Crystal, Symmetry, Functional, Remark, Result, experiment
monoclinic WRuN2, Cc, r²SCAN, -, density of electronic states g(E) within roughly 0.4 eV on either side of the Fermi level 0.363 states/eV per atom, -
rock salt KF, -, HSE06@PBE, -, theoretical bandgap energy 8.4 eV, band gap = 11.0 eV
2H-WSe2, P63/mmc, GW (G0W0@PBE), doubtful, theoretical minimum direct energy gap 2.058 eV, smallest direct gap = 1.62 eV (spectroscopic ellipsometry)
tetragonal ScNbO4, P-4m2, r2SCAN+D3(BJ)-ATM, -, lowest zone-centre optic mode frequency (negative when imaginary) -149.8 1/cm, -